Simulation summary

With HSE06, we obtain for a N-on-O substitution (next to 2 Nb and 1 V) in VNbO₄ (#13) (1 in 16) a theoretical widest gap near the Fermi level of 2.472 eV, a theoretical gap between filled and empty levels of 2.472 eV, a net spin moment of the cell of 7 μB and a largest spin moment on one atom of 1.642 μB.
With HSE06, we obtain for As substituting for Si in ZrSiO4 (I41/amd) (1 in 6) a theoretical widest gap near the Fermi level of 3.350 eV, a theoretical gap between filled and empty levels of 0.869 eV, a net spin moment of the cell of 0.999 μB and a largest spin moment on one atom of 0.205 μB. In experiments on undoped ZrSiO4 (I41/amd), the band gap is 7.1 eV (estimate from synchrotron-excited luminescence spectra).
Calculations on a neutral vacancy on the O sublattice in double perovskite Ba₂CdWO₆ (30-atom cell) with HSE06 yield a theoretical widest gap near the Fermi level of 1.796 eV and a theoretical gap between filled and empty levels of 1.720 eV.
With HSE06, we obtain for Ga₂AlSb₃ (#36) a theoretical widest gap near the Fermi level of 0.994 eV and a theoretical gap between filled and empty levels of 0.994 eV.
Calculations on GeSi2 (Fmmm) with HSE06 yield a theoretical widest gap near the Fermi level of 0.618 eV and a theoretical gap between filled and empty levels of 0.618 eV.
Calculations on a neutral vacancy on the Te sublattice (site 2 of 4) in Mg₂Zn₅Te₇ (#44) (28-atom cell) with HSE06 yield a theoretical widest gap near the Fermi level of 2.163 eV and a theoretical gap between filled and empty levels of 2.163 eV.
Calculations on CdZnGeO₄ (#24) with HSE06 yield a theoretical widest gap near the Fermi level of 3.300 eV and a theoretical gap between filled and empty levels of 3.300 eV.
Calculations on Ga₇NiSb₈ (#115) (far pair) with HSE06 yield a theoretical widest gap near the Fermi level of 0.294 eV and a theoretical gap between filled and empty levels of 0.000 eV.
With GW (G0W0 from HSE06), we obtain for BeCdSe₂ (#122) a theoretical widest gap near the Fermi level of 3.010 eV and a theoretical gap between filled and empty levels of 3.010 eV.
With DD-r²SCANH, we obtain for a Li-on-Si substitution in Lu₂SiO₅ (#14) (1 in 4) (remark: doubtful) a theoretical widest gap near the Fermi level of 4.123 eV. In the lab, undoped Lu2SiO5 (C2/c) shows an optical gap of 6.6 eV (8 K).
With HSE06, we obtain for Ba₂MgAl₂As₄ (#2) a theoretical widest gap near the Fermi level of 0.886 eV and a theoretical gap between filled and empty levels of 0.886 eV.
With HSE06, we obtain for Rb₂TeSe₂ (#9) a theoretical widest gap near the Fermi level of 1.563 eV and a theoretical gap between filled and empty levels of 1.563 eV.
With PBEsol+U, we obtain for Na₄UO₅ (#87) a theoretical widest gap near the Fermi level of 3.289 eV and a theoretical gap between filled and empty levels of 3.289 eV.
With r2SCAN, we obtain for RbK₂SbBr₆ (#146) a theoretical widest gap near the Fermi level of 3.458 eV and a theoretical gap between filled and empty levels of 3.458 eV.
With HSE06, we obtain for As substituting for O (next to 2 Ge and 1 Sn) in SnGeO4 (Cmmm) (1 in 16) a theoretical widest gap near the Fermi level of 0.699 eV, a theoretical gap between filled and empty levels of 0.699 eV, a net spin moment of the cell of 1 μB and a largest spin moment on one atom of 0.456 μB.
With PBEsol, we obtain for a neutral Nb vacancy in LaGe2NbO8 (I-4) (60-atom cell) (remark: doubtful) a theoretical widest gap near the Fermi level of 1.655 eV.